DFT results

Q: What does rev-vdW-DF2 give for a v_Ti^{0} center in tetragonal Co2RhTi (P4/mmm) (supercell of 32 atoms)?
A: The electronic density of states near the Fermi level (within about 0.4 eV) is 1.417 states/eV per atom, the spin polarisation of the electronic states near the Fermi level is -12.03 %, the net spin magnetization integrated over the cell is 5.138 μB and the maximum atom-resolved spin moment is 0.493 μB.

Task: estimate the DFT (PBEsol) result for orthorhombic ZrSc3N4 (Cmmm).
Answer: electronic density of states near the Fermi level (within about 0.4 eV) 0.157 states/eV per atom

Task: estimate the DFT (PBEsol) result for a B_i^{0} center in tetragonal Y2SiSe (P4/mmm) (supercell of 32 atoms).
Answer: electronic density of states near the Fermi level (within about 0.4 eV) 0.296 states/eV per atom

Q: What does r2SCAN meta-GGA give for a Pd_Au center (7-fold site) in monoclinic Sn2Au3Sb2 (C2/m) (1 out of 12)?
A: The electronic density of states near the Fermi level (within about 0.4 eV) is 0.406 states/eV per atom.

Task: estimate the HSE06 hybrid DFT result for TaMo7Ga4C4 (C2/m) (close pair).
Answer: electronic density of states near the Fermi level (within about 0.4 eV) 0.446 states/eV per atom

Q: What does HSE06 hybrid DFT give for tetragonal Ga3Zn4CuLa2 (P-4m2)?
A: The electronic density of states near the Fermi level (within about 0.4 eV) is 0.377 states/eV per atom.

Task: estimate the r²SCAN+rVV10 result for corundum-type V2O3 (R-3c).
Answer: electronic density of states near the Fermi level (within about 0.4 eV) 0.484 states/eV per atom, spin polarisation of the electronic states near the Fermi level 99.10 % and maximum atom-resolved spin moment 1.658 μB
When it is measured, the ordered moment is 1.2 μB (for V).

Q: What does HSE06 hybrid DFT give for a Ga_Cu^{0} center (next to 8 Cu and 4 Ga) in tetragonal Ga2Cu5Au (I4/mmm) (supercell of 32 atoms)?
A: The electronic density of states near the Fermi level (within about 0.4 eV) is 0.237 states/eV per atom.

Q: What does DFT-LDA give for a sheet of HfSTe?
A: The electronic density of states near the Fermi level (within about 0.4 eV) is 0.180 states/eV per atom.

Task: estimate the DFT (PBEsol) result for a Mo_V center in tetragonal Au2VNb2 (I4/mmm) (1 out of 5).
Answer: electronic density of states near the Fermi level (within about 0.4 eV) 0.689 states/eV per atom

Task: estimate the r²SCAN+rVV10 result for orthorhombic PtW (Amm2).
Answer: electronic density of states near the Fermi level (within about 0.4 eV) 0.544 states/eV per atom

Q: What does DFT (PBEsol) give for a Fe_i^{0} center in monoclinic Al5Fe (P21/m) (supercell of 36 atoms)?
A: The electronic density of states near the Fermi level (within about 0.4 eV) is 0.449 states/eV per atom.

Task: estimate the r2SCAN meta-GGA result for a Cu_Zn^{0} center (4-fold site) in tetragonal AlZn3Cu4Ca2 (P-4m2) (supercell of 30 atoms).
Answer: electronic density of states near the Fermi level (within about 0.4 eV) 0.423 states/eV per atom

Task: estimate the DFT-LDA result for a Se_Br center in orthorhombic VBr2I (Cmcm) (1 out of 16).
Answer: electronic density of states near the Fermi level (within about 0.4 eV) 0.661 states/eV per atom, spin polarisation of the electronic states near the Fermi level 84.27 %, net spin magnetization integrated over the cell 14.97 μB and maximum atom-resolved spin moment 2.062 μB

Q: What does BEEF-vdW give for monoclinic In5ZnTe8 (C2)?
A: The electronic density of states near the Fermi level (within about 0.4 eV) is 0.415 states/eV per atom.

Q: What does r²SCAN+rVV10 give for a v_Ca^{0} center in monoclinic Ga4CoCa (P21/m) (supercell of 24 atoms)?
A: The electronic density of states near the Fermi level (within about 0.4 eV) is 0.550 states/eV per atom.

Task: estimate the TM result for tetrataenite (FeNi).
Answer: electronic density of states near the Fermi level (within about 0.4 eV) 0.693 states/eV per atom, spin polarisation of the electronic states near the Fermi level -45.84 % and maximum atom-resolved spin moment 2.684 μB
Experimentally, FeNi (alloy, Fm-3m) has an ordered moment of 2.6 μB (for Fe, neutron diffuse scattering).

Task: estimate the r2SCAN meta-GGA result for hexagonal In6YLa (P-6m2).
Answer: electronic density of states near the Fermi level (within about 0.4 eV) 0.366 states/eV per atom

Q: What does DFT (PBEsol) give for a Se_Te^{0} center (site 1 of 2) in rhombohedral Bi3La8Te4Se (R-3m) (supercell of 32 atoms)?
A: The electronic density of states near the Fermi level (within about 0.4 eV) is 0.573 states/eV per atom.

Q: What does r2SCAN meta-GGA give for Te substituting for Se in Hf6CoSe2 (P31m) (1 in 6)?
A: The electronic density of states near the Fermi level (within about 0.4 eV) is 0.549 states/eV per atom.

Task: estimate the OFR2 result for L12 Ir3Ti (Pm-3m).
Answer: electronic density of states near the Fermi level (within about 0.4 eV) 0.733 states/eV per atom

Task: estimate the DFT (PBEsol) result for a C_i^{0} center in orthorhombic IrRuO4 (Cmmm) (supercell of 24 atoms).
Answer: electronic density of states near the Fermi level (within about 0.4 eV) 0.445 states/eV per atom

Q: What does DFT (PBEsol) give for a Hf_Ir^{0} center (site 2 of 4) in tetragonal Ir9HfSc2 (P4/mmm) (supercell of 24 atoms)?
A: The electronic density of states near the Fermi level (within about 0.4 eV) is 0.775 states/eV per atom.

Task: estimate the r²SCAN+D3(BJ) result for triclinic PdGeSe4 (P-1).
Answer: electronic density of states near the Fermi level (within about 0.4 eV) 0.297 states/eV per atom